Simulation summary

| formula | space group | system | experiment | method | remark | result |
|---|---|---|---|---|---|---|
| Pb4Sn3Te7 | R3m | - | - | PET-OMat-S (machine-learned potential) | - | mean atomic volume 34 Å^3/atom |
| CoPt₃Ni₂Ta₃ | Imm2 | - | - | r2SCAN meta-GGA | - | magnetic moment per atom 0.3 μB/atom |
| Pb5Ge4Si7 | Pm | - | - | HSE06 hybrid DFT | - | density of states N(E) averaged over approximately E_F ± 0.4 eV 0.167 states/eV per atom |
| HfTi₃N₂ | P4mm | uniaxial [001] strain of +2.25%, laterally clamped | - | DFT (PBEsol) | - | density of states N(E) averaged over approximately E_F ± 0.2 eV 0.488 states/eV per atom; total energy per atom referenced to zero strain 5.747 meV per atom; uniaxial stress (tension positive) 6.172 GPa |
| FeIn₂SnO₆ | R3 | - | - | r²SCAN+rVV10 | doubtful: the run may have ended in a false, metastable or unconverged electronic or spin state | magnetic moment per atom 0.4 μB/atom |
| Ga₃Al₃P₄Sb₂ | P3m1 | - | - | DFT (PBEsol) | - | elastic tensor component C44 33.58 GPa; Poisson's ratio (Voigt–Reuss–Hill average) 0.274; empirically estimated Vickers hardness 5.529 GPa; longitudinal sound speed in the polycrystalline material 5.454 km s⁻¹; shear sound speed (polycrystalline) 3.045 km s⁻¹; θ_D from the mean sound velocity 354.7 K |
| wurtzite cadmium(II) telluride | P6₃mc | +0.8% (101̄0) biaxial strain | CdTe (P63mc): band gap 1.47 eV (film, UV-Vis absorption) | B3LYP | - | calculated minimum vertical band gap 1.589 eV |
| dipotassium trisulfide | Cmc2₁ | uniaxial strain ε = +2.4% along [100] | - | HSE06 hybrid DFT | - | calculated minimum vertical band gap 2.295 eV |
| MgCd₂Te₃ | Cc | uniaxial [010] strain of +1%, laterally clamped | - | HSE06 hybrid DFT | - | conduction-band effective mass 0.13 m0 |
| Pb₂SeBr₂ | R3̄m | uniaxial strain ε = -1.2% along [11̄00] | - | r²SCAN+rVV10 | - | directional harmonic mean hole mass ⟨1/m_h*⟩⁻¹ 0.524 m0; total energy per atom referenced to zero strain 0.519 meV per atom; uniaxial stress (tension positive) -0.402 GPa |
| HfPtVS₆ | P3̄1c | - | - | r²SCAN+D3(BJ) | - | E_f -1.1 eV per atom |
| hafnium orthosilicate | Cmmm | - | - | DFT (PBEsol) | - | calculated minimum vertical band gap 1.768 eV |